DFT results

* Al2GaSb3 (space group Cmcm, #63): PET-OMat-S (machine-learned potential) E_f 0.1 eV/atom
* rhombohedral graphite (C), under biaxial strain of +2% in the (0001) plane: LDA volume 9 Å^3/atom [expt.: unstrained C (R-3m): volume = 8.74 Å³/atom (diffraction)]
* fcc Fe (space group Fm-3m, #225): SevenNet-l3i5 (machine-learned potential) (remark: doubtful: the cell is unstable against strain in DFT) bulk modulus K 122 GPa [expt.: bulk modulus = 127 GPa (fcc, zero-pressure term of linear pressure fit, synchrotron X-ray diffraction)]
* HfO6Pb2Ti (space group P4/mmm, #123), P = 2.5 GPa: PBE lattice constant a 4.068 Å, c lattice constant 8.044 Å, D_calc 9.190 g/cc, mean NN distance 2.150 Å, shortest O nearest-neighbour distance 1.919 Å, largest O–ligand distance in the first coordination shell 2.103 Å
* C5Ti2V2W (space group R-3m, #166): PBEsol electronic DOS in a window of about ±0.2 eV centered on the Fermi energy 0.344 states/eV per atom
* Ba2TiNbO6 (space group P4/mmm): PBE electronic DOS in a window of about ±0.2 eV centered on the Fermi energy 0.201 states/eV per atom
* RbTl2Bi (space group Fm-3m): PBE D_calc 8.193 g/cc, mean NN distance 3.591 Å, lattice constant a 8.292 Å, mean bond length between the Rb site and its 8 nearest neighbours 3.591 Å
* GaHgLa (space group P-6m2, #187): SevenNet-0 (machine-learned potential) lowest Γ-point phonon frequency excluding acoustic modes (imaginary reported as negative) 36.43 cm⁻¹
* Mo2O8Zr (space group C2/c, #15): PBE harmonic average of the effective mass of holes over crystal directions 1.945 m_0
* GeSi5 (space group P3m1, #156): GFN1-xTB (tight binding) lowest Γ-point phonon frequency excluding acoustic modes (imaginary reported as negative) 72.68 cm⁻¹
* GaInSe2 (space group P4/mmm, #123): SCAN volume 23 Å^3/atom
* CHfN4Ti4 (space group Imm2, #44), cell parameters taken from HfZr4CN4: SCAN electronic DOS in a window of about ±0.2 eV centered on the Fermi energy 0.428 states/eV per atom
* Ta3Nb2C5 (space group C2/m): PET-OMat-S (machine-learned potential) lowest Γ-point phonon frequency excluding acoustic modes (imaginary reported as negative) 104.0 cm⁻¹
* S2V, sheet: r2SCAN (remark: doubtful: a missing or small moment may come from starting with too little spin, or none) work function Φ 5.6 eV
* Co4DyFe (space group P-6m2, #187): PBEsol (remark: doubtful) electronic DOS in a window of about ±0.2 eV centered on the Fermi energy 2.057 states/eV per atom
* MgSnN2 (space group P3m1), on the lattice of MgGeN2: PET-OMat-S (machine-learned potential) lowest Γ-point phonon frequency excluding acoustic modes (imaginary reported as negative) 99.51 cm⁻¹